DFT results

compound & symmetry & case & functional & result & experiment \\
\hline
NbI₅ (niobium(V) iodide) & P1̄ & - & rev-vdW-DF2 & lattice parameter a 6.998 Å; unit cell dimension b 7.579 Å; cell parameter along the c axis 10.301 Å; interaxial angle alpha 108.95 deg; lattice angle β 90.90 deg; interaxial angle gamma 116.34 deg & a = 7.591, b = 10.322, c = 6.977 Å (X-ray diffraction, on the paper's own axes) \\
Ba₅In₄Te₄S₇ & Imm2 & - & vdW-DF2 & atomic volume 35.0 Å³ per atom & volume 31.43 Å³/atom (293 K, diffraction) \\
K2FeGe3Se8 & P21 & - & r2SCAN0 & local spin moment on Fe 3.56 Bohr magnetons & - \\
chalcopyrite silver aluminum ditelluride & - & structure from r2SCAN with the rVV10 vdW correction & QSGW & calculated minimum vertical gap between the valence and conduction bands 2.71 eV & band gap 2.3 eV \\